{"formula": "BaSbO3", "sg": "P-1", "xc": "SevenNet-l3i5 (machine-learned potential)", "E_f [eV per atom]": -2.03}
{"formula": "Sc4Si3Ge", "sg": "Cm", "xc": "r2SCAN", "near-Fermi-level density of states (DOS, window half-width ≈ 0.4 eV) [states/eV per atom]": 0.485, "largest normal-mode wavenumber at the simulation cell's Brillouin-zone center [cm-1]": 381.2, "ΔH_mix relative to ScSi (Cmcm) and ScGe (Cmcm) [meV per atom]": 4.675}
{"formula": "Pt6CdAg3", "sg": "Pm", "case": "+0.75% biaxial strain in the (010) plane", "xc": "HSE06", "calculated E_g [eV]": 0.00}
{"formula": "Ti3W3Si4", "sg": "Amm2", "xc": "PBEsol", "atomic volume [Å^3/atom]": 14.3}
{"formula": "beryllium peroxide", "sg": "Pa-3", "case": "under biaxial strain of +2% in the (001) plane, other dimensions fixed", "xc": "HSE06", "calculated minimum direct band gap [eV]": 6.603}
{"formula": "Hg3ZnTe4", "sg": "Amm2", "xc": "MACE-MPA-0+D3(BJ) (machine-learned potential)", "atomic volume [Å^3/atom]": 33.5}
{"formula": "YTa2Si2C", "sg": "P4/mmm", "xc": "optB88-vdW", "near-Fermi-level density of states (DOS, window half-width ≈ 0.2 eV) [states/eV per atom]": 0.463}
{"formula": "Zr2NbN3", "sg": "Immm", "xc": "SOGGA", "near-Fermi-level density of states (DOS, window half-width ≈ 0.2 eV) [states/eV per atom]": 0.344}
{"formula": "Cu4Hg2SiGeS8", "sg": "Pm", "case": "uniaxially strained by -1% along [100]", "xc": "r2SCAN", "remark": "without LO-TO splitting", "highest-frequency Γ mode without LO–TO splitting [cm-1]": 503}
{"formula": "In3Ga4Sb7", "sg": "R3m", "xc": "PET-OMat-S+D3(BJ) (machine-learned potential)", "atomic volume [Å^3/atom]": 31.5}
{"formula": "zinc-blende boron phosphide", "sg": "F-43m", "case": "uniaxially strained by -2.4% along [001]", "xc": "optB88-vdW", "atomic volume [Å^3/atom]": 11.9, "experiment": "unstrained BP (F-43m): volume = 11.68 Å³/atom (diffraction)"}
{"formula": "Hf4AlB2Te", "sg": "P-6m2", "case": "on the lattice of Hf4AlC2Te", "xc": "LAK", "near-Fermi-level density of states (DOS, window half-width ≈ 0.2 eV) [states/eV per atom]": 0.406}
{"formula": "HfNb3AuIn", "sg": "P1", "xc": "PET-MAD-S 1.6 (machine-learned potential)", "remark": "without LO-TO splitting", "highest-frequency Γ mode without LO–TO splitting [cm-1]": 213}
{"formula": "NaLaAuSb", "sg": "F-43m", "xc": "WC", "calculated E_g [eV]": 0.24}
{"formula": "gamma-Nb4N3", "sg": "I4/mmm", "xc": "AM05", "near-Fermi-level density of states (DOS, window half-width ≈ 0.2 eV) [states/eV per atom]": 0.398}
{"formula": "K2PdPt2Te4", "sg": "Fmmm", "xc": "sX-LDA", "calculated E_g [eV]": 0.80}